Task: estimate the PBEsol result for rocksalt InN.
Answer: electronic density of states near the Fermi level (within about 0.2 eV) 0.020 states/eV per atom

Q: What does AM05 give for GaIr2Mg (P4/mmm, tetragonal) (+1.5% biaxial strain in the (100) plane)?
A: The electronic density of states near the Fermi level (within about 0.2 eV) is 0.317 states/eV per atom and the average band velocity magnitude at EF is 7.828 10⁵ m/s.

Q: What does r2SCAN+D3(BJ) give for TaMgI4 (R-3m, rhombohedral) (remark: doubtful: a missing or small moment may come from starting with too little spin, or none)?
A: The electronic density of states near the Fermi level (within about 0.2 eV) is 0.368 states/eV per atom.

Q: What does r2SCAN give for Ti2SiC (P4/mmm)?
A: The electronic density of states near the Fermi level (within about 0.2 eV) is 0.158 states/eV per atom and the average band velocity magnitude at EF is 4.040 10⁵ m/s.

Task: estimate the HSE06 result for NiPdAs (P-62m, hexagonal).
Answer: electronic density of states near the Fermi level (within about 0.2 eV) 0.346 states/eV per atom

Task: estimate the WC result for ZnTaSi2 (P4/mmm, tetragonal) (on the lattice of TaZnAl2).
Answer: electronic density of states near the Fermi level (within about 0.2 eV) 0.645 states/eV per atom

Q: What does r2SCAN give for Zr3MgN (Pm-3m, cubic) (on the lattice of MgTi3N)?
A: The electronic density of states near the Fermi level (within about 0.2 eV) is 0.323 states/eV per atom, the direction-averaged ωp is 4.436 eV and the ρ0λ averaged over transport directions is 15.03 10⁻¹⁶ Ω m².

Task: estimate the PBEsol result for Au2YMg (P63/mmc, hexagonal).
Answer: electronic density of states near the Fermi level (within about 0.2 eV) 0.633 states/eV per atom

Q: What does HSE06 give for MnNi3S4 (P-43m) (-2.25% biaxial strain in the (110) plane)?
A: The electronic density of states near the Fermi level (within about 0.2 eV) is 0.340 states/eV per atom, the elastic strain energy is 6.684 meV/atom and the average in-plane normal stress (+ tensile, − compressive) is -2.929 GPa.

Q: What does MS1 give for Ga2In2Ba (I4/mmm, tetragonal) (at 6 GPa)?
A: The electronic density of states near the Fermi level (within about 0.2 eV) is 0.203 states/eV per atom.

Task: estimate the HISS result for TiSn2Se4Te2 (C2/m, monoclinic).
Answer: electronic density of states near the Fermi level (within about 0.2 eV) 0.237 states/eV per atom

Q: What does r2SCAN give for FeGe2 (I4/mcm) (+1.6% biaxial strain in the (110) plane)?
A: The electronic density of states near the Fermi level (within about 0.2 eV) is 0.380 states/eV per atom, the spin polarisation in the vicinity of the Fermi level is -4.84 %, the largest local spin magnetic moment μ_spin is 2.142 μ_B, the elastic strain energy is 5.030 meV/atom and the average in-plane normal stress (+ tensile, − compressive) is 3.623 GPa.
When unstrained FeGe2 (I4/mcm) is measured, the ordered moment is 1.2 μB (for Fe).